DFT (PBE) run on DySI (R-3m) finished: cell volume per atom = 34.5 Å³/atom
r2SCAN+U run on NaW2O6 (Immm) finished: cell volume per atom = 12.3 Å³/atom
r2SCAN+U run on MgFe(CO3)2 (R-3) finished: cell volume per atom = 9.5 Å³/atom
r2SCAN meta-GGA run on Lu6Ni2In (Immm) finished: cell volume per atom = 23.3 Å³/atom
r2SCAN meta-GGA run on Gd3Pd7P4 (C2/m) finished: cell volume per atom = 16.9 Å³/atom; vs experiment: volume = 16.67 Å³/atom (293 K, diffraction)
r2SCAN meta-GGA run on La2Rh3Zn14 (R-3m) finished: cell volume per atom = 16.3 Å³/atom
r2SCAN+D4 run on CdGe2I6 (Pm) finished: cell volume per atom = 38.1 Å³/atom
r2SCAN+rVV10 run on Be2PI (Pmmn) finished: cell volume per atom = 20.4 Å³/atom